DFT results

At the DFT (r2SCAN) level, InTcZr2 (P4/mmm, No. 123) shows an average volume per atom of 19.9 Å³/atom.

At the vdW-DF-cx level, CaBeSi2 (Cmcm) shows an average volume per atom of 16.6 Å³/atom.

At the DFT (r2SCAN) level, LuRb3Ge3O9 (Pnma, No. 62) shows an average volume per atom of 18.0 Å³/atom.

At the DFT-PBEsol level, gamma-VH2 (Fm-3m) shows an average volume per atom of 6.0 Å³/atom. Experimentally, VH2 (Fm-3m) has a volume of 6.49 Å³/atom (diffraction).

At the DFT-PBE level, AuLiGe (F-43m, No. 216) shows an average volume per atom of 18.8 Å³/atom.

According to PBE0, TaO(PO4) (P4/nmm) has an average volume per atom of 11.9 Å³/atom. In experiments on TaO(PO4) (P21/c), the volume is 14.08 Å³/atom (diffraction).

At the r²SCAN+rVV10 level, FeReP (Pnma, No. 62) shows an average volume per atom of 11.5 Å³/atom.

According to r²SCAN+rVV10, LuKF4 (Cmcm, No. 63) has an average volume per atom of 18.5 Å³/atom.

At the r²SCAN+rVV10 level, LaTcN2 (P4/mmm) shows an average volume per atom of 13.9 Å³/atom.

At the DFT (r2SCAN) level, Tl2Ag (I4/mcm, No. 140) shows an average volume per atom of 25.3 Å³/atom.

At the r²SCAN+rVV10 level, Ba2Na10O7 (P-3m1, No. 164) shows an average volume per atom of 15.2 Å³/atom.

At the DFT (r2SCAN) level, Mo2Cu3O9 (P-1, No. 2) shows an average volume per atom of 13.4 Å³/atom. Measurements on Mo2Cu3O9 (Pna21) find a volume of 13.74 Å³/atom (diffraction).